Computed values

Within r²SCAN, rock salt NbN (remark: doubtful) is found to have a density of states within about 0.2 eV of the Fermi level of 0.434 states/eV per atom, an elastic constant C11 of 678.0 GPa, a Poisson's ratio (Hill average) of 0.326 and a longitudinal speed of sound in a polycrystal of 7.735 km/s. When NbN (Fm-3m) is measured, the C11 is 608 GPa (295 K, neutron scattering) and the Poisson's ratio is 0.26 (sound velocity). When NbN (hexagonal epsilon-NbN, P63/mmc) is measured, the longitudinal speed of sound is 8.77 km/s (ceramic, 300 K, ultrasonic interferometry).
Ni2AsI (R3m, No. 160) (at 1.5 GPa) was studied in rev-vdW-DF2, where its density of states within about 0.2 eV of the Fermi level equals 1.054 states/eV per atom and its mean Fermi velocity equals 2.818 10⁵ m/s.
Ga4N2PSb (R3m, No. 160) was studied in OFR2, where its density of states within about 0.2 eV of the Fermi level equals 0.183 states/eV per atom.
NiCo2Ge2 (P4/mbm, No. 127) (at 10 GPa) was studied in LAK, where its density of states within about 0.2 eV of the Fermi level equals 0.637 states/eV per atom.
GeSi7C2 (Imm2) (+0.75% shear strain between [010] and [001]) was studied in HSE12s, where its density of states within about 0.2 eV of the Fermi level equals 0.043 states/eV per atom, its energy relative to the unstrained cell equals 0.315 meV/atom and its shear stress equals 0.863 GPa.
Within HSE, CaWMnP2 (I-4m2, No. 119) is found to have a density of states within about 0.2 eV of the Fermi level of 0.426 states/eV per atom, a spin polarisation near the Fermi level of -15.54 % and a largest spin moment on one atom of 3.425 μB.
Within r²SCAN, V5WRu4 (P4/mmm, No. 123) is found to have a density of states within about 0.2 eV of the Fermi level of 1.166 states/eV per atom, a shear modulus (Hill average) of 107.4 GPa, a Young's modulus (Hill average) of 284.4 GPa, an elastic constant C11 of 417.6 GPa, an elastic constant C12 of 194.4 GPa and an elastic constant C13 of 195.5 GPa.
Ru3Ga (Fm-3m, No. 225) (on the lattice of Co3Ga) was studied in LDA (VWN), where its density of states within about 0.2 eV of the Fermi level equals 1.044 states/eV per atom and its mean Fermi velocity equals 2.310 10⁵ m/s.
CrCo2 (Cmcm, No. 63) was studied in r²SCAN, where its density of states within about 0.2 eV of the Fermi level equals 1.065 states/eV per atom.
CoPd4Ni2Au (P4mm, No. 99) was studied in MGGAC, where its density of states within about 0.2 eV of the Fermi level equals 0.800 states/eV per atom, its spin polarisation near the Fermi level equals -64.58 % and its largest spin moment on one atom equals 2.197 μB.
Within BEEF-vdW, La2RhPt3Ge4 (P-4m2, No. 115) (on the lattice of La2RhPt3Si4) (remark: doubtful) is found to have a density of states within about 0.2 eV of the Fermi level of 0.585 states/eV per atom.
Within vdW-DF2, RbSmO2 (R-3m, No. 166) (+1.5% uniaxial strain along [0001]) is found to have a density of states within about 0.2 eV of the Fermi level of 1.210 states/eV per atom, a mean Fermi velocity of 0.416 10⁵ m/s, a spin polarisation near the Fermi level of 100 % and a largest spin moment on one atom of 4.963 μB.
Ni7Cu2 (P-31m, No. 162) (at 8 GPa) was studied in GGA-PBEsol, where its density of states within about 0.2 eV of the Fermi level equals 1.443 states/eV per atom, its spin polarisation near the Fermi level equals -72.81 % and its largest spin moment on one atom equals 0.543 μB.
WPdTe3Se (P3m1, No. 156) was studied in GGA-PBEsol, where its density of states within about 0.2 eV of the Fermi level equals 0.439 states/eV per atom, its shear modulus (Hill average) equals 17.17 GPa, its Young's modulus (Hill average) equals 44.75 GPa, its elastic constant C11 equals 102.4 GPa, its elastic constant C12 equals 26.04 GPa and its elastic constant C13 equals 32.47 GPa.
Within HSE, Al2Zr2TeSe (P4mm, No. 99) (+2% biaxial strain in the (110) plane) is found to have a density of states within about 0.2 eV of the Fermi level of 0.500 states/eV per atom.
Mg5Zr4 (I4/mmm, No. 139) (-1% biaxial strain in the (110) plane) was studied in WC, where its density of states within about 0.2 eV of the Fermi level equals 0.729 states/eV per atom.